Q: What does DFT-HSE06 give for AuCrO2 (C2/m)?
A: The calculated band gap is 2.16 eV.

Q: What does DFT-r2SCAN give for a two-dimensional crystal of HfMoTe4 (biaxial in-plane strain ε = +0.8%)?
A: The calculated band gap is 0.00 eV.

Task: estimate the DFT-HSE06 result for S (P3_221) (-1.5% [1-100] uniaxial strain).
Answer: calculated band gap 2.73 eV
As measured, unstrained S (orthorhombic, Fddd) has a band gap of 2.6 eV.

Q: What does HSE06@PBE give for RbBe2BO3F2 (R32) (at 5 GPa)?
A: The calculated band gap is 8.86 eV.
Experimentally, RbBe2BO3F2 (R32) at ambient pressure has an optical gap of 7.75 eV (UV absorption edge).

Task: estimate the mBJ result for rhombohedral Al4C3 (+1.2% [1-100] uniaxial strain).
Answer: calculated band gap 1.89 eV
In the lab, unstrained Al4C3 (R-3m) shows a band gap of 3.0 eV (approximate value).

Task: estimate the PW91 result for ScV2N2Br (P-6m2) (+1.5% [1-100] uniaxial strain).
Answer: calculated band gap 0.00 eV

Task: estimate the AM05 result for hexagonal Y2O2S.
Answer: calculated band gap 2.94 eV
When it is measured, the band gap is 4.7 eV.

Q: What does DFT-PBE give for NiAl7 (Cmmm)?
A: The calculated band gap is 0.00 eV.

Task: estimate the DFT (LDA) result for L12 TaCo3 (pressurized to 5 GPa).
Answer: calculated band gap 0.00 eV

Q: What does DFT-PBEsol give for layered hexagonal AlN?
A: The calculated band gap is 3.34 eV.
Experimentally, AlN (2H, P63mc) has a band gap of 6.2 eV (300 K).

Q: What does PBE0@PBE give for La2YAl3O9 (P-3m1) (+0.8% [11-20] uniaxial strain)?
A: The calculated band gap is 5.60 eV.

Task: estimate the HSE06@PBE result for matlockite (PbFCl) (P4/nmm) (pressurized to 2 GPa).
Answer: calculated band gap 4.44 eV
When PbFCl (P4/nmm) at ambient pressure is measured, the band gap is 5.2 eV (single crystal, reflection spectroscopy).

Q: What does HSEsol give for HfZrTi2S8 (P3m1) ((0001)-plane biaxial strain: +3%)?
A: The calculated band gap is 0.79 eV.

Q: What does PBE0 give for wurtzite GaSb (P63mc)?
A: The calculated band gap is 0.99 eV.
Experimentally, GaSb (P63mc) has a band gap of 0.84 eV (nanostructure, monochromated valence EELS onset).

Q: What does SCAN give for Ba2MgIrO6 (Fm-3m) (remark: not the ground state)?
A: The calculated band gap is 0.00 eV.

Task: estimate the r2SCAN0 result for tetragonal AgI (P4/nmm) (+1.5% biaxial strain in the (001) plane).
Answer: calculated band gap 3.21 eV
Measurements on unstrained AgI (phase not stated) find a band gap of 2.78 eV.

Q: What does RPBE give for LiBiSn2O6 (R3)?
A: The calculated band gap is 2.11 eV.

Task: estimate the DFT (LDA) result for Li2CaSnO4 (P-3m1).
Answer: calculated band gap 0.00 eV

Task: estimate the DFT-PBE result for CdZn4Se5 (I-4m2) (+2.25% shear deformation between [110] and [001]).
Answer: calculated band gap 0.89 eV
As measured, Cd0.2Zn0.8Se (alloy, zincblende, F-43m) has a band gap of 2.37 eV (film, 300 K, spectroscopic ellipsometry).

Task: estimate the RPBE result for W2MoO9 (Cmmm).
Answer: calculated band gap 0.34 eV

Q: What does DFT-PBE give for CrSb2 (Pnn2) (-1.2% [010] uniaxial strain)?
A: The calculated band gap is 0.00 eV.
Measurements on unstrained CrSb2 (marcasite/loellingite type, Pnnm) find a band gap of 0.16 eV (300 to 550 K, thermal gap, from slope Eg/2kT, resistivity vs temperature).

Q: What does DFT-r2SCAN give for TaNbAl6 (C2/m) (+2.4% uniaxial strain along [001], other dimensions held)?
A: The calculated band gap is 0.00 eV.

Task: estimate the B3LYP result for Ge2HfN4 (Cc).
Answer: calculated band gap 3.04 eV

Q: What does HSE06@PBE give for KLi2PS4 (I-42m)?
A: The calculated band gap is 3.57 eV.

Task: estimate the optB86b-vdW+U result for HfGe3O8 (C2/m).
Answer: calculated band gap 1.66 eV

Task: estimate the DFT-HSE06 result for Ga2NAs (F-43m).
Answer: calculated band gap 0.00 eV

Task: estimate the rSCAN result for GeSi15 (Amm2) ((010)-plane biaxial strain: -1.6%).
Answer: calculated band gap 0.47 eV

Q: What does DFT-PBEsol give for BaSnGe3O9 (P-6c2) ((10-10)-plane biaxial strain: +3.6%)?
A: The calculated band gap is 2.55 eV.

Task: estimate the r2SCAN+D3(BJ) result for KI (Fm-3m) (at 4.5 GPa).
Answer: calculated band gap 4.89 eV
In the lab, KI (Fm-3m) at ambient pressure shows a band gap of 6.32 eV (from Wannier series limit, n=1 and 2 lines, optical exciton series).

Q: What does DFT-PBE give for Si2GeO6 (C2) (+0.5% uniaxial strain along [010])?
A: The calculated band gap is 4.67 eV.

Task: estimate the DFT-HSE06 result for MgHg3Ge2Se8 (C2) ((001)-plane biaxial strain: +0.8%).
Answer: calculated band gap 1.29 eV

Q: What does DFT-PBEsol give for NaLi2 (Fd-3m) (pressurized to 2.5 GPa)?
A: The calculated band gap is 0.00 eV.